When Ba2HfOS3 [Immm] is calculated with r2SCAN, the crystallographic density Dx is 5.53 g/cm^3, the energy above the convex hull of competing phases is 53 meV atom⁻¹ and the E_coh is 5.75 eV atom⁻¹.
When TlFeO2 [P21] is calculated with r2SCAN+rVV10, the formation energy from the elements is -1.31 eV atom⁻¹.
We ran r2SCAN on In3Mo8O8 [P63/m] and found that its net magnetization is 0.00 μB/atom.
We ran r2SCAN on YAu3O6 [P-1] and found that its formation energy from the elements is -1.11 eV atom⁻¹.
When TaSiO4 [P-1] is calculated with r2SCAN, the crystallographic density Dx is 5.98 g/cm^3, the energy above the convex hull of competing phases is 73 meV atom⁻¹ and the E_coh is 6.90 eV atom⁻¹.
When Sm4Lu2O9 [C2/m] is calculated with r2SCANh (remark: 4f moments left out), the net magnetization is 0.00 μB/atom.
When Cs4(OH)I3 [P4mm] is calculated with AFQMC on cohesion (against r2SCAN), the AFQMC correction to E_coh is 0.09 eV atom⁻¹.
We ran r2SCAN on MnPdGe2 [P21/m] and found that its crystallographic density Dx is 7.90 g/cm^3, its energy above the convex hull of competing phases is 33 meV atom⁻¹, its E_coh is 4.04 eV atom⁻¹ and its electronic density of states at the Fermi level N(EF) is 0.28 per eV per atom.
When Mg3Fe3SnGe2 [Pmmn] is calculated with r2SCAN, the shear modulus is 39 GPa and the Young's modulus of elasticity is 101 GPa.
When Ta12Mn12C5 [Imm2] is calculated with r2SCAN, the bulk modulus B is 163 GPa.
When Cd2Ga3P3Se2 [P21] is calculated with r2SCAN+rVV10, the computed band gap is 1.47 eV.
We ran r2SCAN on Ga8Si [C2/m] and found that its crystallographic density Dx is 5.52 g/cm^3, its energy above the convex hull of competing phases is 38 meV atom⁻¹, its E_coh is 3.00 eV atom⁻¹ and its electronic density of states at the Fermi level N(EF) is 0.15 per eV per atom.
We ran r2SCAN+U, by a search for non-collinear orders on MnFe6In4SnO18 [P312] and found that its total magnetic moment allowing for noncollinear order is 3.95 μB per formula unit.
We ran HSE06 on LaCo2AlO5 [P-1] (remark: the magnetic order is undecided) and found that its net magnetization is 0.00 μB/atom.
We ran r2SCAN on BaBiSnF7 [P-1] and found that its net magnetization is 0.00 μB/atom.
When the (001) surface of Bi5O7I [Ibca] is calculated with r2SCAN+D4, the surface energy is 0.26 J m⁻².
When Nb15Al3Sn2 [R-3] is calculated with r2SCAN, the crystallographic density Dx is 7.94 g/cm^3, the energy above the convex hull of competing phases is 25 meV atom⁻¹, the E_coh is 5.91 eV atom⁻¹ and the electronic density of states at the Fermi level N(EF) is 1.47 per eV per atom.
When V3Se4 [P63/m] is calculated with r2SCAN, the V/N is 21.4 Å^3/atom. When V3Se4 (C2/m) is measured, the volume is 18.24 Å³/atom (diffraction).
When Mn4FeCo7Zn8 [P1] is calculated with r2SCAN, the formation energy from the elements is -0.08 eV atom⁻¹.
We ran r2SCAN on rutile tantalum dioxide and found that its crystallographic density Dx is 10.06 g/cm^3, its energy above the convex hull of competing phases is 84 meV atom⁻¹, its E_coh is 7.35 eV atom⁻¹ and its electronic density of states at the Fermi level N(EF) is 0.37 per eV per atom. Measurements on TaO2 (P42/mnm) find a density of 10 g/cm³ (tetragonal, 298 K).
When Sn2GeO4 [P-1] is calculated with r2SCAN+rVV10, the computed lowest direct bandgap is 2.49 eV.
When the (023) surface of HgSnSe [Cmme] is calculated with r2SCAN+rVV10, the surface energy is 0.39 J m⁻².
When ScAs3Se6 [P21/m] is calculated with r2SCAN+rVV10, the V/N is 24.9 Å^3/atom.
We ran r2SCAN on LaYMgO4 [P4/nmm] and found that its net magnetization is 0.00 μB/atom.